Computed values

Crystal	Space group	Case	Functional	Calculated band gap [eV]	experimental value
indium monoantimonide	P63/mmc	in the unit cell of InAs	r²SCAN	0.00	unstrained InSb (zinc blende, F-43m): band gap = 0.17 eV (300 K, FTIR transmittance)
CdGeTeO6	P-31m	-	HSE06	0.00	-
Hf2Zr3Se4Te6	Cm	-4.5% uniaxial strain along [100]	HSE06+D3(BJ)	0.00	-
Nb5Mo3	P4/mmm	-	r2SCAN+rVV10	0.00	-
SnSb3	R-3m	uniaxial [11-20] strain of -2%	LDA	0.00	-
Ti4CoCu	P4/mmm	(110) biaxial strain, ε = +1%	r2SCAN+SOC	0.00	-
PdAg3Au3In5	P3m1	in the unit cell of PdNi3Au3In5	LDA	0.00	-
tetragonal YC2	I4/mmm	+3.6% shear strain between [100] and [001]	r²SCAN	0.00	unstrained YC2 (CaC2 type (C11a), body-centred tetragonal, I4/mmm): band gap = 0 eV (a metal, no gap)
ordered Hf3Zr0.5Ti0.5As	P4/mmm	-	r2SCAN+D3(BJ)	0.00	-
Y6Au4AlGa	Cmmm	-	HSE06	0.00	-
ordered Cd0.75Mg0.25S0.5Te0.5	Pmm2	(100) biaxial strain, ε = -0.8%	r²SCAN	1.25	-
AuYO2	R-3m	-	HSE06	3.60	-